DFT results

formula, space group, case, functional, result, measured
W2TaHfSi2, Fmm2, -, HSE12s, density of states within about 0.2 eV of the Fermi level 0.574 states/eV per atom, -
AuCd-type IrMo, -, (001)-plane biaxial strain: +1%, vdW-DF2, "density of states within about 0.2 eV of the Fermi level 0.796 states/eV per atom; mean Fermi velocity 5.135 10⁵ m/s; energy relative to the unstrained cell 5.165 meV/atom; mean in-plane stress, positive in tension 5.109 GPa", -
InGa3AsSb3, R3m, -4.5% biaxial strain in the (0001) plane, DFT (PBEsol), "density of states within about 0.2 eV of the Fermi level 0.116 states/eV per atom; energy relative to the unstrained cell 41.91 meV/atom; mean in-plane stress, positive in tension -5.438 GPa", -
fluorite-type Al2Pt, -, -, DFT-LDA, density of states within about 0.2 eV of the Fermi level 0.390 states/eV per atom; mean Fermi velocity 9.971 10⁵ m/s, -
FeCuS, P4/nmm, -, WC, density of states within about 0.2 eV of the Fermi level 0.413 states/eV per atom, -
PtSrAs, I41md, -, SCAN, density of states within about 0.2 eV of the Fermi level 0.388 states/eV per atom; energy relative to the P63/mmc structure 6.39 meV/atom, -
AlPtSr2, Amm2, -, AM05, density of states within about 0.2 eV of the Fermi level 0.631 states/eV per atom; mean Fermi velocity 4.176 10⁵ m/s, -
NiHfSi2, Pmn21, -, HSE12s, density of states within about 0.2 eV of the Fermi level 0.209 states/eV per atom, -
Co2FeAl, Fm-3m, -2% biaxial strain in the (001) plane, r2SCAN meta-GGA, "density of states within about 0.2 eV of the Fermi level 0.259 states/eV per atom; mean Fermi velocity 6.342 10⁵ m/s; spin polarisation near the Fermi level 43.68 %; largest spin moment on one atom 2.931 μB; energy relative to the unstrained cell 8.475 meV/atom; mean in-plane stress, positive in tension -6.115 GPa", "CoFe0.5Al0.5 (Pm-3m): ordered moment 2.68 μB (film, 10 nm, for Fe, 300 K, XMCD sum rules)"
Ru2ZrHfSb2, P-4m2, uniaxial strain ε = +1.2% along [110], optB88-vdW, "density of states within about 0.2 eV of the Fermi level 1.370 states/eV per atom; energy relative to the unstrained cell 1.319 meV/atom; uniaxial stress, positive in tension 1.617 GPa", -
Ni4SiAs3, P-6m2, -, SCAN+rVV10, density of states within about 0.2 eV of the Fermi level 0.413 states/eV per atom, -
AlGa3N3Sb, R3m, -, HLE17, density of states within about 0.2 eV of the Fermi level 0.286 states/eV per atom, -